## paraelectric lithium metaniobate, at 6 GPa
DFT (PBEsol) results
lattice parameter along the a axis: 5.122 Å
unit-cell parameter c: 13.49 Å
mass density: 4.808 g/cm^3
average nearest-neighbor distance: 1.923 Å
minimum first-shell distance around O: 1.912 Å
distance from O to its farthest first-shell neighbor: 1.967 Å
measured: LiNbO3 (R-3c) at ambient pressure: a = 5.138, c = 13.499 Å (diffraction); LiNbO3 (point group 3m, R3c) at ambient pressure: density = 4.7 g/cm³ (single crystal)

## Pr4FeHg (space group F-43m)
DFT (PBE) results
lattice parameter along the a axis: 13.94 Å

## layered perovskite Sr2MoO4 (space group #139)
DFT (PBEsol) results
lattice parameter along the a axis: 3.875 Å
unit-cell parameter c: 12.80 Å
mass density: 5.790 g/cm^3
average nearest-neighbor distance: 2.115 Å
minimum first-shell distance around Mo: 1.938 Å
distance from Mo to its farthest first-shell neighbor: 2.096 Å
measured: a = 3.92, c = 12.84 Å (K2MgF4 type)

## TiTaC2 (space group P4/mmm)
DFT (PBE) results
lattice parameter along the a axis: 3.123 Å
unit-cell parameter c: 4.408 Å
mass density: 9.762 g/cm^3
average nearest-neighbor distance: 2.204 Å

## TiMo7 (space group #10)
DFT (r2SCAN) results
lattice parameter along the a axis: 2.746 Å
b-axis lattice constant: 8.894 Å
unit-cell parameter c: 5.215 Å
mass density: 9.527 g/cm^3
average nearest-neighbor distance: 2.715 Å
lattice parameter β (conventional cell): 100.0 °

## ordered In0.5Ga0.5AlO3 (space group #146), -1.2% [0001] uniaxial strain
DFT (PBEsol) results
lattice parameter along the a axis: 5.034 Å
unit-cell parameter c: 13.18 Å
mass density: 5.762 g/cm^3
average nearest-neighbor distance: 1.908 Å
minimum first-shell distance around In: 2.070 Å
distance from In to its farthest first-shell neighbor: 2.291 Å

## VNb5N6 (space group P-6m2), -2% biaxial strain in the (11-20) plane
DFT (PBE) results
lattice parameter along the a axis: 2.923 Å
unit-cell parameter c: 16.14 Å
mass density: 8.201 g/cm^3
average nearest-neighbor distance: 2.145 Å
minimum first-shell distance around V: 2.080 Å
distance from V to its farthest first-shell neighbor: 2.119 Å

## TiWN2 (space group P-6m2), +2% biaxial strain in the (0001) plane
DFT (PBEsol) results
lattice parameter along the a axis: 2.924 Å
unit-cell parameter c: 5.353 Å
mass density: 10.88 g/cm^3
average nearest-neighbor distance: 2.145 Å
minimum first-shell distance around N: 2.136 Å
distance from N to its farthest first-shell neighbor: 2.173 Å

## TaNb3S8 (space group C2/m), at 5 GPa
DFT (PBEsol) results
lattice parameter along the a axis: 12.30 Å
b-axis lattice constant: 6.465 Å
unit-cell parameter c: 5.353 Å
mass density: 5.586 g/cm^3
average nearest-neighbor distance: 2.405 Å
mean distance d_avg of the 3 nearest atoms from the S site: 2.415 Å

## ordered In0.75Ga0.25Se (space group #121), +0.75% [001] uniaxial strain
DFT (r2SCAN) results
lattice parameter along the a axis: 8.116 Å
unit-cell parameter c: 6.641 Å
mass density: 5.544 g/cm^3
average nearest-neighbor distance: 2.684 Å
minimum first-shell distance around Ga: 2.442 Å
distance from Ga to its farthest first-shell neighbor: 2.442 Å

## HFeSe2 (space group #63)
DFT (PBEsol) results
lattice parameter along the a axis: 3.499 Å
b-axis lattice constant: 15.75 Å
unit-cell parameter c: 4.628 Å
mass density: 5.593 g/cm^3
average nearest-neighbor distance: 2.048 Å

## TaVO5 (space group #10), at 10 GPa
DFT (PBEsol) results
lattice parameter along the a axis: 6.210 Å
b-axis lattice constant: 3.530 Å
unit-cell parameter c: 7.345 Å
mass density: 6.486 g/cm^3
average nearest-neighbor distance: 1.807 Å
minimum first-shell distance around O: 1.665 Å

## ordered Hf0.5Zr0.25Ti0.25N (space group #8), (010)-plane biaxial strain: +3%
DFT (PBEsol) results
lattice parameter along the a axis: 10.72 Å
b-axis lattice constant: 3.086 Å
unit-cell parameter c: 5.626 Å
mass density: 10.01 g/cm^3
average nearest-neighbor distance: 2.215 Å
minimum first-shell distance around Hf: 2.206 Å

## Ca2SiCO6 (space group #155), (0001)-plane biaxial strain: -1.2%
DFT (PBE) results
lattice parameter along the a axis: 5.201 Å
unit-cell parameter c: 17.21 Å
mass density: 2.671 g/cm^3
average nearest-neighbor distance: 1.619 Å
minimum first-shell distance around C: 1.304 Å
distance from C to its farthest first-shell neighbor: 1.304 Å

## cubic vanadium(IV) carbide, at 6 GPa
DFT (PBEsol) results
lattice parameter along the a axis: 4.105 Å
mass density: 6.046 g/cm^3
average nearest-neighbor distance: 2.052 Å
minimum first-shell distance around C: 2.052 Å
distance from C to its farthest first-shell neighbor: 2.052 Å
volumetric change: -1.771 %
measured: VC (Fm-3m) at ambient pressure: a = 4.154 Å, density = 5.8 g/cm³ (given as specific gravity)

## Zn3S2Se (space group P3m1)
DFT (PBEsol) results
lattice parameter along the a axis: 3.848 Å
unit-cell parameter c: 18.97 Å
mass density: 4.630 g/cm^3
average nearest-neighbor distance: 2.340 Å

## BiFe2SbO6 (space group Cm)
DFT (PBE) results
lattice parameter along the a axis: 5.417 Å
b-axis lattice constant: 5.380 Å
unit-cell parameter c: 9.936 Å
mass density: 6.200 g/cm^3
average nearest-neighbor distance: 1.964 Å
lattice parameter β (conventional cell): 95.25 °

## Ti3Ta5C4 (space group #156), (0001)-plane biaxial strain: -2%
DFT (r2SCAN) results
lattice parameter along the a axis: 3.009 Å
unit-cell parameter c: 19.98 Å
mass density: 11.62 g/cm^3
average nearest-neighbor distance: 2.276 Å
minimum first-shell distance around Ta: 2.140 Å
distance from Ta to its farthest first-shell neighbor: 3.023 Å

## ordered Mg0.5Zn0.5 (space group #187), (0001)-plane biaxial strain: +1.5%
DFT-LDA results
lattice parameter along the a axis: 3.043 Å
unit-cell parameter c: 4.341 Å
mass density: 4.280 g/cm^3
average nearest-neighbor distance: 2.792 Å
minimum first-shell distance around Zn: 2.792 Å
distance from Zn to its farthest first-shell neighbor: 3.043 Å

## cubic tantalum(IV) carbide
DFT (PBEsol) results
lattice parameter along the a axis: 4.445 Å
mass density: 14.60 g/cm^3
average nearest-neighbor distance: 2.222 Å
measured: a = 4.456 Å, density = 14.65 g/cm³ (NaCl type, X-ray)

## TiNbMo2N4 (space group #8), at 1.5 GPa
DFT (PBEsol) results
lattice parameter along the a axis: 10.28 Å
b-axis lattice constant: 2.942 Å
unit-cell parameter c: 5.364 Å
mass density: 8.163 g/cm^3
average nearest-neighbor distance: 2.078 Å
minimum first-shell distance around N: 1.999 Å

## Cs4HfZrI12 (space group R-3m), +1% biaxial strain in the (10-10) plane
DFT (PBEsol) results
lattice parameter along the a axis: 8.140 Å
unit-cell parameter c: 40.29 Å
mass density: 4.968 g/cm^3
average nearest-neighbor distance: 3.112 Å
minimum first-shell distance around I: 2.827 Å
distance from I to its farthest first-shell neighbor: 2.850 Å

## In4Ga2As3Sb3 (space group C2), -1.2% uniaxial strain along [001]
DFT (r2SCAN) results
lattice parameter along the a axis: 18.55 Å
b-axis lattice constant: 6.233 Å
unit-cell parameter c: 6.109 Å
mass density: 5.590 g/cm^3
average nearest-neighbor distance: 2.583 Å
minimum first-shell distance around Ga: 2.484 Å

## cubic Laves phase CaPd2, at 1.5 GPa
DFT (PBE) results
lattice parameter along the a axis: 7.706 Å
mass density: 7.342 g/cm^3
average nearest-neighbor distance: 2.881 Å
measured: CaPd2 (Fd-3m) at ambient pressure: a = 7.652 Å (powder X-ray diffraction)

## MgEuPdIn3 (space group #11)
PBE+U results
lattice parameter along the a axis: 4.612 Å
b-axis lattice constant: 7.437 Å
unit-cell parameter c: 8.956 Å
lattice parameter β (conventional cell): 104.7 °

## TiSnSe4 (space group #10), at 4 GPa
PBE+D3(BJ) results
lattice parameter along the a axis: 5.548 Å
b-axis lattice constant: 3.586 Å
unit-cell parameter c: 6.500 Å
mass density: 6.195 g/cm^3
average nearest-neighbor distance: 2.569 Å

## cadmium dichloride (CdCl2) (space group #166)
rev-vdW-DF2 results
lattice parameter along the a axis: 3.859 Å
unit-cell parameter c: 17.47 Å
mass density: 4.053 g/cm^3
average nearest-neighbor distance: 2.657 Å
measured: a = 3.846 Å (CdCl2 type), density = 4 g/cm³ (298 K)

## KFe2As2 (space group #139)
DFT (PBE) results
lattice parameter along the a axis: 3.726 Å
unit-cell parameter c: 14.29 Å
mass density: 5.033 g/cm^3
average nearest-neighbor distance: 2.557 Å
minimum first-shell distance around K: 3.397 Å
distance from K to its farthest first-shell neighbor: 4.029 Å
measured: a = 3.841, c = 13.837 Å (ThCr2Si2-type tetragonal (122-type), powder)

## ScZnInO4 (space group R3m), +1% biaxial strain in the (0001) plane
DFT (PBEsol) results
lattice parameter along the a axis: 3.435 Å
unit-cell parameter c: 26.20 Å
mass density: 5.382 g/cm^3
average nearest-neighbor distance: 2.037 Å
minimum first-shell distance around In: 2.215 Å
distance from In to its farthest first-shell neighbor: 2.246 Å

## MnP-type PdSi (space group Pnma), at 1.5 GPa
DFT (PBEsol) results
lattice parameter along the a axis: 5.530 Å
b-axis lattice constant: 3.434 Å
unit-cell parameter c: 6.074 Å
mass density: 7.746 g/cm^3
average nearest-neighbor distance: 2.427 Å
mean distance d_avg of the 10 nearest atoms from the Pd site: 2.643 Å
measured: PdSi (Pnma) at ambient pressure: density = 7.69 g/cm³; PdSi (Pnma): a = 5.617, b = 3.391, c = 6.153 Å (diffraction, on the paper's own axes)

## Ga2SbI (space group #187)
rev-vdW-DF2 results
lattice parameter along the a axis: 4.128 Å
unit-cell parameter c: 18.67 Å
mass density: 4.678 g/cm^3
average nearest-neighbor distance: 2.803 Å

## ordered Na0.5Li0.5Pd3 (space group #12), (001)-plane biaxial strain: -2%
DFT (r2SCAN) results
lattice parameter along the a axis: 8.689 Å
b-axis lattice constant: 3.807 Å
unit-cell parameter c: 7.947 Å
mass density: 9.367 g/cm^3
average nearest-neighbor distance: 2.705 Å
minimum first-shell distance around Li: 2.690 Å